Computed values

Within DFT-HSE06, tetragonal RbNaPdH2 in I4mm, no. 107 is found to have a computed least direct gap of 1.47 eV.

orthorhombic LaO(NO3) in Pmmn, no. 59 was studied in DFT-HSE06, where its computed least direct gap equals 4.23 eV.

tetragonal Rb2AlF5 in P4/mmm, no. 123 was studied in DFT-HSE06, where its computed least direct gap equals 8.49 eV.

Within DFT-PBE, triclinic NaNiTiCl7 in P-1, no. 2 is found to have a computed least direct gap of 0.73 eV.

Within DFT-HSE06, Tl2CaSnTe4 in I-42m is found to have a computed least direct gap of 1.02 eV.

tetragonal BeP2O6 in P4_32_12, no. 96 was studied in PBE0, where its computed least direct gap equals 8.70 eV, its density equals 2.56 g/cm³ and its energy above competing phases equals 17 meV/atom.

tetragonal KPbIF2 in I4mm, no. 107 was studied in HSE06+D3, where its computed least direct gap equals 4.06 eV, its density equals 5.75 g/cm³ and its energy above competing phases equals 6 meV/atom.

Within DFT-HSE06, monoclinic Li3P2O2N3 in P2_1, no. 4 is found to have a computed least direct gap of 7.39 eV.

Within DFT-HSE06, wurtzite BP in P63mc is found to have a computed least direct gap of 3.62 eV, a density of 3.00 g/cm³ and an energy above competing phases of 13 meV/atom. Measurements on BP (F-43m) find a smallest direct gap of 4.25 eV (film, photo- and electroreflectance). Measurements on BP (cubic, F-43m) find a density of 2.97 g/cm³ (theoretical density).

Within DFT-HSE06, monoclinic Cs2GeTe3 in C2/m, no. 12 is found to have a computed least direct gap of 1.40 eV.

Within DFT-HSE06, rhombohedral Rb3Au3Bi2 in R-3m, no. 166 is found to have a computed least direct gap of 1.63 eV.

Within HSEsol, cubic Rb2AuRhCl6 in Fm-3m, no. 225 is found to have a computed least direct gap of 1.59 eV, a computed band gap with spin-orbit coupling of 0.96 eV, a density of 4.65 g/cm³ and an energy above competing phases of 97 meV/atom.

Within DFT-r2SCAN, SrZrSiO5 in C2/c is found to have a computed least direct gap of 4.97 eV.

Within DFT-HSE06, LuYCu2Te4 in P2/m is found to have a computed least direct gap of 1.09 eV.

Within DFT-HSE06, orthorhombic AgF2 is found to have a computed least direct gap of 2.68 eV. Experimentally, it has a band gap of 2.2 eV (alpha-AgF2, ceramic, spectroscopic ellipsometry).

monoclinic SrPS3 in P2_1/c, no. 14 was studied in DFT-HSE06, where its computed least direct gap equals 4.27 eV.

Within DFT-r2SCAN, Rb17Gd5O16 in P21/m is found to have a computed least direct gap of 2.23 eV.

cubic LuSF in P2_13, no. 198 was studied in DFT-PBE, where its computed least direct gap equals 4.38 eV.

Within r2SCAN0, orthorhombic CaBe2O3 in Cmc2_1, no. 36 is found to have a computed least direct gap of 7.74 eV, a density of 3.29 g/cm³ and an energy above competing phases of 48 meV/atom.

trigonal K2SO3 in P-3m1, no. 164 was studied in DFT-HSE06, where its computed least direct gap equals 6.57 eV.

orthorhombic YAsTe in Pnma, no. 62 was studied in DFT-HSE06, where its computed least direct gap equals 0.59 eV.

orthorhombic CsGeF5 in C222_1, no. 20 was studied in DFT-PBE, where its computed least direct gap equals 4.91 eV.

monoclinic BaY2F8 in C2/m, no. 12 was studied in r2SCAN+rVV10, where its computed least direct gap equals 8.03 eV.

hexagonal LiAlO2 in P6_3mc, no. 186 was studied in DFT-HSE06, where its computed least direct gap equals 8.41 eV.